First-principles data

formula  symmetry  method  result  experiment
HfBi2  I4/mcm  linear response in PBEsol  electron-phonon interaction constant λ 0.24  -
PdTe  R-3m  GGA-PBEsol  resistivity ρ at 300 K 19 uOhm cm  PdTe (NiAs-type hexagonal, P63/mmc): resistivity = 61.7 μΩ cm (single crystal, 300 K, four-probe resistivity)
CaSnP2  I-42d  HSE  calculated smallest direct band-gap energy Eg,dir 2.10 eV  -
HgAlS2  P-1  r²SCAN+rVV10  formation energy per atom -0.8 eV per atom  -